- K2Hf2Br5Cl (Amm2): DFT-r2SCAN D(E) averaged from about 0.4 eV below to about 0.4 eV above EF 0.369 states/eV per atom
- Ta₂W₃ (No. 123), substitutional vanadium on the tungsten site (site 3 of 4), 1 of 24 replaced: DFT-PBEsol D(E) averaged from about 0.4 eV below to about 0.4 eV above EF 0.617 states/eV per atom
- ordered Sn₀.₆Si₀.₄ (No. 8), neutral vacancy on the tin sublattice (site 1 of 6), periodic cell with 30 atoms: DFT-HSE06 D(E) averaged from about 0.4 eV below to about 0.4 eV above EF 0.201 states/eV per atom
- La₂PdAgGe₂ (No. 187): optB88-vdW D(E) averaged from about 0.4 eV below to about 0.4 eV above EF 0.637 states/eV per atom
- face-centered cubic Ir: DFT-HSE06 D(E) averaged from about 0.4 eV below to about 0.4 eV above EF 0.688 states/eV per atom
- TaMo₅Mn₂Ru₄ (No. 107): DFT-PBEsol D(E) averaged from about 0.4 eV below to about 0.4 eV above EF 1.139 states/eV per atom, polycrystalline shear modulus in the Voigt-Reuss-Hill approximation 79.60 GPa, Hill Young's modulus EH 218.6 GPa, polycrystalline Poisson's ratio ν (Hill average) 0.373, longitudinal sound velocity vl (polycrystalline) 5.836 km/s, shear sound speed (polycrystalline) 2.626 km/s
- Sc3Ru3ZnGa8 (R3m), middle pair: DFT-r2SCAN D(E) averaged from about 0.4 eV below to about 0.4 eV above EF 0.367 states/eV per atom
- L12 Ni₃Fe: WC D(E) averaged from about 0.4 eV below to about 0.4 eV above EF 0.831 states/eV per atom, spin polarisation of the electronic states near the Fermi level -60.45 %, maximum atom-resolved spin moment 2.841 μB [measured: ordered moment = 2.97 μB (for Fe, neutron diffraction)]
- La₄Sn₃ (No. 220): PBEsol+D3(BJ) D(E) averaged from about 0.4 eV below to about 0.4 eV above EF 0.701 states/eV per atom
- Zr₂PtNi₃Si₄ (No. 115), neutral zirconium-on-nickel antisite (5-fold site), periodic cell with 40 atoms: DFT-PBEsol D(E) averaged from about 0.4 eV below to about 0.4 eV above EF 0.526 states/eV per atom
- GeSi₃C₃Sn (No. 6), substitutional antimony on the tin site, 1 of 4 replaced: optPBE-vdW D(E) averaged from about 0.4 eV below to about 0.4 eV above EF 0.095 states/eV per atom
- Y₄ZnN₃ (No. 194): DFT-HSE06 D(E) averaged from about 0.4 eV below to about 0.4 eV above EF 0.319 states/eV per atom